Cs2IrCl6 (Fm-3m); r²SCAN+rVV10; site moments (Ir): 0.56 μB; site moments (Cl): 0.04 μB
FePt2Be (P4/mmm); DFT-r2SCAN; site moments (Fe): 3.33 μB; site moments (Pt): 0.23 μB
K2SrPaTe4 (P2/m); r²SCAN+rVV10; site moments (Pa): 0.98 μB
Rb2ScV3F12 (R-3m); r²SCAN+U; site moments (V): 2.02 μB
Eu(OH)2I (P21/m); r²SCAN+rVV10; site moments (Eu): 6.17 μB; site moments (I): -0.05 μB
RbSrPu2I8 (P2/m); r²SCAN+U; site moments (Pu): 5.33 μB
Ba2LaPdO6 (Fm-3m); DFT-r2SCAN; site moments (Pd): 0.34 μB; site moments (O): 0.09 μB
WMo2Cr (F-43m); DFT-r2SCAN; site moments (W): -0.23 μB; site moments (Cr): 0.73 μB
Fe3C (R-3c); DFT-r2SCAN; site moments (Fe): 2.31 μB; site moments (C): -0.18 μB
Zr3Fe8Al (R3m); DFT-r2SCAN; site moments (Al): -0.14 μB
Fe2Co3Pt (P-1); DFT-r2SCAN; site moments (Pt): 0.37 μB
FeNi5 (C2/m); DFT-r2SCAN; site moments (Fe): 3.11 μB
CrRhAl5 (P4/mmm); DFT-r2SCAN; site moments (Cr): 3.19 μB; site moments (Rh): 0.07 μB
Rh2PtIn (I4/mmm); DFT-r2SCAN; site moments (Rh): 0.32 μB; site moments (Pt): 0.25 μB
Rb2KVF6 (P-1); r²SCAN+U; site moments (V): 1.54 μB
Ti6Fe5Rh (Cmmm); DFT-r2SCAN; site moments (Rh): 0.13 μB
Ce4OS6 (P63mc); DFT-r2SCAN; site moments (O): -0.03 μB
CrRh5Zn2 (I4/mmm); DFT-r2SCAN; site moments (Cr): 2.57 μB
Rb3CeU2Se6 (C2/m); r²SCAN+rVV10; site moments (Ce): 1.09 μB; site moments (U): 2.67 μB
Na3Ca2PdO6 (C2/m); DFT-r2SCAN; site moments (Pd): 0.30 μB
Y2NiSb (Pnma); DFT-r2SCAN; site moments (Ni): 0.10 μB
Cs2KPuBr6 (Fm-3m); r²SCAN+rVV10; site moments (Pu): 4.77 μB
Rb3AmV2O8 (P-3m1); DFT-r2SCAN; site moments (Am): 5.37 μB; site moments (V): 0.04 μB
KLiNbBr6 (C2/c); r²SCAN+rVV10; site moments (Nb): 0.70 μB
C12H8Cl2N4Ni (P21/c); r²SCAN+rVV10; site moments (Ni): 1.59 μB; site moments (Cl): 0.11 μB
CsNpF6 (R-3); DFT-r2SCAN; site moments (Np): 1.77 μB
La2NiRhO6 (C2/m); r²SCAN+U; site moments (Ni): 1.67 μB; site moments (Rh): 0.60 μB
FeCuSb (P4/nmm); DFT-r2SCAN; site moments (Fe): 2.82 μB; site moments (Sb): -0.06 μB [lab value: ordered moment 1.5 μB (for Fe, neutron powder diffraction)]
Cs2IrI2Cl4 (I4/mmm); r²SCAN+rVV10; site moments (Ir): 0.45 μB; site moments (I): 0.09 μB
LiCuPtO4 (Imma); r²SCAN+U; site moments (Cu): 0.46 μB; site moments (Pt): -0.19 μB
Fe6CoPt (P4/mmm); DFT-r2SCAN; site moments (Co): 1.98 μB; site moments (Pt): 0.58 μB
Ta3MnFe2 (Cmmm); DFT-r2SCAN; site moments (Mn): -0.05 μB